Simulation summary

TaHfC2 [P-6], using the TaNbC2 cell parameters by r²SCAN => density of states within about 0.4 eV of the Fermi energy 0.481 states/eV per atom
γ''-FeN, -2.4% equibiaxial strain in (001) by PBEsol (remark: without LO-TO splitting) => highest Γ-point phonon frequency 676 cm-1
Nb2O5 [Pmm2] by PBE => unit-cell parameter a 3.839 Å, unit-cell edge length b 7.415 Å, lattice parameter c 6.234 Å, mass density 4.975 g/cc, nearest-neighbor distance averaged over all atoms 1.927 Å, shortest O nearest-neighbour distance 1.889 Å [measured: Nb2O5 (monoclinic): density 4.6 g/cm³]
MoSSe [P-3m1] by LDA => calculated E_gap 0.49 eV [measured: MoSSe (Janus 1H monolayer, P3m1): optical gap 1.75 eV (monolayer, 77 K, photoluminescence)]